Computed values

With hybrid DFT (HSE06), we obtain for Ba3(BO3)As (space group P63/mmc) a computed band-gap energy of 2.29 eV.
Calculations on Rb2ZnSb2 (space group C2/m) with hybrid DFT (HSE06) yield a computed band-gap energy of 0.00 eV.
Calculations on MgFeTi(PO4)3 (space group R3c) with hybrid DFT (HSE06) yield a computed band-gap energy of 4.13 eV.
Calculations on La2Mo3O12 (space group C2/c) with hybrid DFT (HSE06) yield a computed band-gap energy of 5.10 eV. Experiment gives La2Mo3O12 (C2/c) a band gap of 3.6 eV (crystalline La2Mo3O12 with isolated MoO4 tetrahedra, powder, diffuse reflectance).
Calculations on ZnF2 (space group P42/nmc) with hybrid DFT (HSE06) yield a computed band-gap energy of 6.32 eV. Experiment gives ZnF2 (P42/mnm) a band gap of 7.0 eV.
Calculations on SrCl2·2H2O (space group C2/c) with hybrid DFT (HSE06) yield a computed band-gap energy of 6.69 eV.
With DFT (r2SCAN), we obtain for MnFe2Ru (space group I4/mmm) a computed band-gap energy of 0.00 eV.
Calculations on Na3Ho2BiO6 (space group C2/m) with hybrid DFT (HSE06) (remark: 4f levels left out) yield a computed band-gap energy of 4.41 eV.
With hybrid DFT (HSE06), we obtain for RbSrVSe4 (space group P21/m) a computed band-gap energy of 1.86 eV.
With r²SCAN+rVV10, we obtain for Ti2IrTe6 (space group C2/m) a computed band-gap energy of 0.00 eV.
Calculations on Bi2SnS4 (space group Pnma) with hybrid DFT (HSE06) yield a computed band-gap energy of 1.08 eV. When Bi2SnS4 (hexagonal) is measured, the band gap is 0.54 eV.
With hybrid DFT (HSE06), we obtain for C14H18ClNO2 (space group P-1) a computed band-gap energy of 4.72 eV.
With hybrid DFT (HSE06), we obtain for NaGaTe2 (space group I4/mcm) a computed band-gap energy of 0.86 eV.
With hybrid DFT (HSE06), we obtain for RuSb2O6 (space group P42/mnm) a computed band-gap energy of 0.00 eV.
With hybrid DFT (HSE06), we obtain for Na3MoO4Cl (space group P4/nmm) a computed band-gap energy of 5.88 eV.
With hybrid DFT (HSE06), we obtain for NaAg5Br6 (space group C2/m) a computed band-gap energy of 2.36 eV.
With DFT (r2SCAN), we obtain for Y6ZrS8 (space group Fm-3m) a computed band-gap energy of 0.00 eV.
Calculations on ScTaO4 (space group Pnc2) with hybrid DFT (HSE06) yield a computed band-gap energy of 5.27 eV.
With hybrid DFT (HSE06), we obtain for KSbBr4 (space group C2/c) a computed band-gap energy of 3.61 eV.
With DFT (r2SCAN), we obtain for RhPd3B2 (space group C2/m) a computed band-gap energy of 0.00 eV.
Calculations on KMn(HCO2)3 (space group C2/c) with hybrid DFT (HSE06) yield a computed band-gap energy of 5.10 eV.
Calculations on Ba2PtRhO6 (space group C2/m) with hybrid DFT (HSE06) yield a computed band-gap energy of 0.33 eV.
Calculations on NaHg2IO6 (space group R-3) with hybrid DFT (HSE06) yield a computed band-gap energy of 2.10 eV.
With hybrid DFT (HSE06), we obtain for Na2Ni2PaS4 (space group C2/m) a computed band-gap energy of 0.87 eV.